- zinc-blende indium phosphide: HSE06@PBE computed widest gap near the Fermi level 1.468 eV, computed gap between filled and empty levels 1.468 eV; vs measured: band gap = 1.35 eV (sphalerite, at Γ)
- YSc₃InN₅ in No. 8: DFT-PBEsol computed widest gap near the Fermi level 0.639 eV, computed gap between filled and empty levels 0.639 eV
- CdSnO₃ (cadmium metastannate) in No. 155: DFT-PBEsol computed widest gap near the Fermi level 0.490 eV, computed gap between filled and empty levels 0.490 eV; vs measured: CdSnO3 (perovskite): band gap = 3.0 eV
- TiPBr, neutral P-on-Ti antisite in a sheet, 36-atom cell: DFT-PBEsol computed widest gap near the Fermi level 0.658 eV, computed gap between filled and empty levels 0.000 eV
- HfSnO₄ in No. 65, biaxial ε∥ = -0.8% on (010) ≡ {110}_tet: PW91 computed widest gap near the Fermi level 2.551 eV, computed gap between filled and empty levels 2.551 eV
- Pb₃ZrTi₂O₉ in No. 25, neutral zirconium-on-lead antisite defect (site 2 of 2), supercell size: 30 atoms: PBEsol+U computed widest gap near the Fermi level 2.836 eV, computed gap between filled and empty levels 0.000 eV
- diamond cubic silicon in No. 227, neutral single vacancy, supercell size: 32 atoms: hybrid DFT (HSE06) computed widest gap near the Fermi level 0.276 eV, computed gap between filled and empty levels 0.000 eV; vs measured: undoped Si (cubic, Fd-3m): band gap = 1.12 eV (298 K)
- GeBi₂Te₄, neutral bismuth-on-tellurium antisite defect (next to 3 Ge) in a sheet, 28-atom simulation cell, biaxially strained in-plane by +1%: DFT (r2SCAN) computed widest gap near the Fermi level 0.264 eV, computed gap between filled and empty levels 0.000 eV
- GaAlO₃ in No. 8, neutral vacancy on the gallium sublattice (6-fold site), supercell size: 30 atoms: HSE06+D3(BJ) computed widest gap near the Fermi level 3.446 eV, computed gap between filled and empty levels 0.621 eV, net spin moment of the cell 3 μB, largest spin moment on one atom 0.645 μB; vs measured: GaAlO3 (alloy, R-3c): band gap = 6.45 eV (film, XPS energy-loss onset)
- YScSi₂O₇ in No. 5: PBE0 computed widest gap near the Fermi level 7.363 eV, computed gap between filled and empty levels 7.363 eV
- GeSe2 in I-42d: DFT-PBE computed widest gap near the Fermi level 1.624 eV, computed gap between filled and empty levels 1.624 eV; vs measured: GeSe2 (amorphous): optical gap = 2.24 eV (298 K, approximate)
- Sc₃InAlN₅ in No. 160: DFT (LDA) computed widest gap near the Fermi level 0.777 eV, computed gap between filled and empty levels 0.777 eV
- CdZnSnO₄ in No. 26, substitutional nitrogen on the oxygen site (site 1 of 4), doped with 6.25% nitrogen: r2SCANh computed widest gap near the Fermi level 0.886 eV, computed gap between filled and empty levels 0.886 eV, largest spin moment on one atom 0.627 μB
- quartz-type germanium dioxide, substitutional nitrogen on the oxygen site, doped with 5.56% nitrogen: HSE06@PBE (remark: doubtful) computed widest gap near the Fermi level 3.215 eV; vs measured: undoped GeO2 (hexagonal, quartz type, P3121): band gap = 6.6 eV
- Al₂PAs in No. 160, substitutional gallium on the aluminum site (next to 1 As and 3 P), substituted fraction x = 1/14: HSE06@PBE computed widest gap near the Fermi level 2.054 eV, computed gap between filled and empty levels 2.054 eV
- In₂SeS, substitutional tellurium on the selenium site in a sheet, substituted fraction x = 1/9: HSEsol computed widest gap near the Fermi level 2.249 eV, computed gap between filled and empty levels 2.249 eV
- α-bismuth ferrite: DFT-PBE computed widest gap near the Fermi level 1.040 eV, computed gap between filled and empty levels 1.040 eV
- titanium dioxide-II in No. 60: PW91 computed widest gap near the Fermi level 2.640 eV, computed gap between filled and empty levels 2.640 eV; vs measured: TiO2 (Pbcn): optical gap = 3.18 eV (nanostructure, roughly, taken as an indirect gap, at an unstated temperature, by EELS and diffuse reflectance, on a nanocrystalline powder)
- SiGe₇ in No. 156: DFT (r2SCAN) computed widest gap near the Fermi level 0.373 eV, computed gap between filled and empty levels 0.373 eV
- Ge₃Si₃N₈ in No. 44, substitutional oxygen on the nitrogen site (site 4 of 4), substituted fraction x = 1/16: DFT-PBE computed widest gap near the Fermi level 2.119 eV, computed gap between filled and empty levels 0.000 eV
- wurtzite silver bromide, substitutional tellurium on the bromine site, substituted fraction x = 1/24: r2SCANh computed widest gap near the Fermi level 1.357 eV, computed gap between filled and empty levels 0.536 eV, net spin moment of the cell 1 μB, largest spin moment on one atom 0.275 μB; vs measured: undoped AgBr (Fm-3m): band gap = 2.69 eV (4.2 K, optical absorption)
- ZnAlInSe4 in I-4, neutral Al-on-In antisite, 35-atom cell: HSEsol computed widest gap near the Fermi level 2.602 eV, computed gap between filled and empty levels 2.602 eV
- MnS (manganese sulfide) in No. 166, substitutional oxygen on the sulfur site, substituted fraction x = 1/14: DFT-PBEsol computed widest gap near the Fermi level 0.423 eV, computed gap between filled and empty levels 0.423 eV
- ScGe₂SbTe₅ in No. 156: PBEsol0 computed widest gap near the Fermi level 1.286 eV, computed gap between filled and empty levels 1.286 eV